Simulation summary

We ran HISS on Sc2Se2Te (Immm) and found that its calculated smallest direct gap is 2.488 eV and its hole mass (harmonic mean over directions) is 0.260 m_e.
When Ru7Pt (P-6m2, no. 187) is calculated with r2SCAN meta-GGA, the density of states within about 0.2 eV of the Fermi level is 0.830 states/eV per atom.
We ran DFT (PBEsol) on MoSnS4 (I-4, no. 82) (remark: without LO-TO splitting) and found that its highest zone-center phonon is 434 cm-1.
When Fe2Si (P-3m1, no. 164) (strained +1.5% in shear between [0001] and [11-20]) is calculated with PBEsol+SOC, the density of states within about 0.2 eV of the Fermi level is 0.589 states/eV per atom, the largest spin moment on one atom is 2.515 μB and the largest orbital moment on one atom, in size is 0.044 μB.
We ran r2SCAN+D3(BJ) on H (P63/mmc, no. 194) (under 1 GPa) (remark: without LO-TO splitting) and found that its highest zone-center phonon is 4447 cm-1.
We ran HSE06 hybrid DFT on Gd6TeO12 (R-3, no. 148) and found that its calculated band gap is 4.41 eV.
We ran SCAN+rVV10 on GaAlN2 (R-3m, no. 166) (under uniaxial strain of +0.75% in the [0001] direction) and found that its volume is 8.8 Å³/atom.
When SrBeSbH (P3m1) is calculated with AM05, the lowest optical phonon at the zone centre (negative if imaginary) is 124.1 cm⁻¹, the mean electronic relative permittivity is 9.982, the long-wavelength refractive index (mean over directions) is 3.159 and the birefringence (extraordinary less ordinary index) is -0.323.
When Cu2Ga2Se3S (C2) (at 4 GPa) is calculated with HISS (remark: without LO-TO splitting), the highest zone-center phonon is 377 cm-1.
When In4PBiSb2 (Amm2, no. 38) is calculated with PET-MAD-S 1.6 (machine-learned potential), the lowest optical phonon at the zone centre (negative if imaginary) is 25.04 cm⁻¹.
We ran r2SCAN+rVV10 on TaMn2S6 (C2/m, no. 12) and found that its density of states within about 0.4 eV of the Fermi level is 0.428 states/eV per atom, its spin polarisation near the Fermi level is -23.85 % and its largest spin moment on one atom is 2.825 μB.
We ran DFT-LDA on ScCuSSe (P3m1, no. 156) and found that its calculated band gap is 0.64 eV.
When Au3VTe4 (P-43m) is calculated with r2SCAN meta-GGA (remark: doubtful: two programs disagree under PBEsol), the mean linear thermal expansion coefficient at 300 K is 9.700 10⁻⁶/K.
When rhombohedral LaGaO3 is calculated with r2SCAN meta-GGA, the lattice constant a is 5.531 Å, the lattice constant c is 13.35 Å, the density is 7.229 g/cm³ and the mean distance to the nearest neighbour is 2.066 Å. In the lab, it shows a = 5.543, c = 13.437 Å (trigonal). In the lab, LaGaO3 (perovskite, Pnma) shows a density of 7.208 g/cm³ (from unit-cell volume).
We ran DFT (PBEsol) on MgCdHg4Te6 (P3m1, no. 156) (under biaxial strain of +1% in the (0001) plane) and found that its energy relative to the unstrained cell is 1.552 meV/atom and its mean in-plane stress, positive in tension is 0.706 GPa.
When Zn2PbO4 (Cmmm, no. 65) is calculated with optB88-vdW, the volume is 13.2 Å³/atom.
When Ni2AuSn (Fm-3m, no. 225) is calculated with BEEF-vdW, the bulk modulus is 134 GPa.
We ran r2SCAN+rVV10 on CdPtF6 (R-3, no. 148) and found that its volume is 13.3 Å³/atom. When CdPtF6 (R-3) is measured, the volume is 13.82 Å³/atom (diffraction).
When beta-InSe (under uniaxial strain of +2% in the [1-100] direction) is calculated with r2SCAN+D3(BJ)-ATM, the volume is 30.1 Å³/atom.
We ran DFT (PBEsol) on HfRh2Pt (P4/mmm) (remark: without LO-TO splitting) and found that its highest zone-center phonon is 209 cm-1.
When Pb2GaNbO6 (P4/mmm, no. 123) is calculated with HSE06 hybrid DFT, the calculated band gap is 2.20 eV.
We ran DD-r2SCANH on Zn5STe4 (R3m, no. 160) (strained +2.25% in shear between [11-20] and [0001]) and found that its calculated smallest direct gap is 1.668 eV.
We ran r2SCAN meta-GGA on Zr2VN (Immm, no. 71) and found that its volume is 16.1 Å³/atom.
We ran DFT (PBEsol) on Y3Ru2Zn (P4/mmm, no. 123) and found that its elastic constant C33 is 130.6 GPa, its elastic constant C44 is 38.80 GPa, its Drude plasma energy (mean over directions) is 4.978 eV, its Drude plasma energy (in the basal plane) is 5.261 eV, its Drude plasma energy (along c) is 4.357 eV and its resistivity times mean free path, ρλ (mean over directions) is 11.30 10⁻¹⁶ Ω m².
When Rb2NaCdF6 (Fm-3m, no. 225) is calculated with r2SCAN+SOC (remark: doubtful: the average over energy may be far from the value at the Fermi level itself, and can even change the other way), the density of states within about 0.2 eV of the Fermi level is 0.840 states/eV per atom.
We ran r2SCAN meta-GGA on Au3AgCu2 (P4/mmm, no. 123) (constrained to the Pd3AgCu2 lattice) and found that its density of states within about 0.2 eV of the Fermi level is 0.249 states/eV per atom, its Drude plasma energy (mean over directions) is 8.972 eV, its Drude plasma energy (in the basal plane) is 9.372 eV, its resistivity times mean free path, ρλ (mean over directions) is 7.983 10⁻¹⁶ Ω m², its resistivity times mean free path, ρλ (in the basal plane) is 7.252 10⁻¹⁶ Ω m² and its resistivity times mean free path, ρλ (along c) is 10.00 10⁻¹⁶ Ω m².
When Sn2ZrSe6 (R-3, no. 148) (under biaxial strain of -2.4% in the (0001) plane) is calculated with rVV10, the lowest optical phonon at the zone centre (negative if imaginary) is -41.14 cm⁻¹.
When Ba2La2O2SeS2 (C2/m, no. 12) is calculated with r2SCAN meta-GGA, the formation energy is -2.82 eV/atom.
We ran DFT-LDA on Ti2RuRh (Fm-3m, no. 225) and found that its density of states within about 0.2 eV of the Fermi level is 0.957 states/eV per atom and its mean Fermi velocity is 3.181 10⁵ m/s.
When In3Al2P3As2 (R3m) is calculated with PET-OMat-S+D3(BJ) (machine-learned potential), the bulk modulus is 68 GPa.
When VRuNi2 (P4/mmm, no. 123) is calculated with MACE-MPA-0 (machine-learned potential), the elastic constant C44 is 164.9 GPa, the Poisson's ratio (Hill average) is 0.281, the longitudinal speed of sound in a polycrystal is 6.520 km/s, the transverse speed of sound in a polycrystal is 3.599 km/s and the elastic Debye temperature is 519.6 K.
We ran r2SCAN meta-GGA on LaPO4 (I41/a, no. 88) and found that its hole mass (harmonic mean over directions) is 2.605 m_e.